crystal & space group & case & lab value & theory & remark & result \\
\hline
cubic SrZrO$_{3}$ & - & pressurized to 4.5 GPa & SrZrO3 (perovskite, Pnma) at ambient pressure: Young's modulus = 170 GPa & r2SCAN & - & Hill-averaged shear modulus G$_{H}$ 103.3 GPa; aggregate Young's modulus Y (VRH) 261.3 GPa; elastic stiffness c11 380.8 GPa; elastic stiffness c12 87.68 GPa; elastic stiffness c44 81.44 GPa \\
tetragonal CsScBr$_{2}$Cl & P4/mmm & +0.75% (110) biaxial strain & - & PET-MAD-S 1.6 (machine-learned potential) & - & volume per atom 30.6 Å³ per atom \\
CdCl$_{2}$ & - & free-standing 2D crystal & - & PBE & - & theoretical electronic band gap 3.90 eV \\
trigonal Ge$_{2}$SbGaTe$_{5}$ & P3m1 & - & - & MS2 & doubtful: it includes the strain energy of another functional's geometry & E$_{form}$ -0.11 eV/atom \\
tetragonal BaPbHf$_{2}$O$_{6}$ & P4/mmm & - & - & PBE & - & E$_{form}$ -3.02 eV/atom \\
In3GaN4 & C2/m & +1.6% biaxial strain in the (001) plane, other dimensions held & - & PBEsol & - & strain energy 7.550 meV atom⁻¹; mean in-plane normal stress in the tension-positive convention 6.381 GPa \\
indite (FeIn$_{2}$S$_{4}$) & - & under uniaxial strain of +1.2% in the [001] direction & - & PBEsol & - & magnetic moment 0.57 μB/atom \\
cubic RuTe$_{2}$ & Pa$\bar{3}$ & +1% (001) biaxial strain & unstrained RuTe2 (pyrite, Pa-3): density = 9.066 g/cm³ & PBE & - & crystallographic density D$_{x}$ 8.619 g/cm3; mean nearest-neighbour distance 2.679 Å; minimum first-shell coordination distance d$_{min}$ of Ru 2.679 Å; maximum distance from Ru to its first-shell neighbors 2.697 Å; lattice strain perpendicular to the (001) planes -0.372 % \\
rhombohedral PbNb$_{2}$O$_{6}$ & R3 & under biaxial strain of +1% in the (0001) plane, other dimensions fixed & - & PBE & - & m$_{h}$* (harmonic average over directions) 2.500 m0; strain energy 1.430 meV atom⁻¹; mean in-plane normal stress in the tension-positive convention 1.782 GPa \\
rhombohedral Pb$_{2}$CGe & R3m & - & - & PET-OMAD-S (machine-learned potential) & - & volume per atom 24.6 Å³ per atom \\
layered hexagonal AlN & - & - & AlN (wurtzite, P63mc): band gap = 6.1 eV (0 K) & HSE06+D3(BJ) & - & theoretical electronic band gap 4.72 eV \\
cubic MnSe & Fm$\bar{3}$m & - & formation enthalpy = -0.811 eV per atom (give or take 0.054, at 298 K, by Knudsen effusion) & r2SCAN & not the ground state & E$_{form}$ -0.87 eV/atom \\
monoclinic Zn$_{2}$Sn$_{2}$Se$_{3}$Te$_{3}$ & Cm & - & - & PBE+D3(BJ) & - & E$_{form}$ -0.20 eV/atom \\
AuCu3-type ScGa$_{3}$ & - & - & - & LDA & - & Hill-averaged shear modulus G$_{H}$ 48.27 GPa; aggregate Young's modulus Y (VRH) 123.0 GPa; elastic stiffness c11 161.0 GPa; elastic stiffness c12 55.34 GPa; elastic stiffness c44 45.44 GPa; ν (Hill average) 0.274 \\
Rh & Fm-3m & - & bulk modulus = 270.4 GPa (measurement temperature between 1 and 300 K) & LDA & - & bulk elastic modulus 319 GPa \\
orthorhombic TiSiO$_{4}$ & Cmmm & +1% (001) biaxial strain & - & rigid-ion Morse (force field) & without LO-TO splitting & highest phonon wavenumber at q = 0 (without LO–TO splitting) 937 cm⁻¹ \\